We ran TASK on C14H8Se2 (P21/c, monoclinic) and found that its calculated minimum vertical band gap is 2.847 eV.

We ran rSCAN on TaBiBa2O6 (Pmm2, orthorhombic) (under uniaxial strain of -3% in the [010] direction, other dimensions fixed) and found that its calculated minimum vertical band gap is 2.669 eV. Measurements on TaBiBa2O6 (R-3) find a band gap of 3.2 eV (film, 40 nm, optical absorption).

We ran MS-PBEl on Ga5P2AsSb2 (I-4m2, tetragonal) (-3% biaxial strain parallel to (001)) and found that its calculated minimum vertical band gap is 0.531 eV.

When C4N4O4Ge (P21/c, monoclinic) (using the C4N4O4Si cell parameters) is calculated with HSE06+D3(BJ), the calculated minimum vertical band gap is 6.922 eV.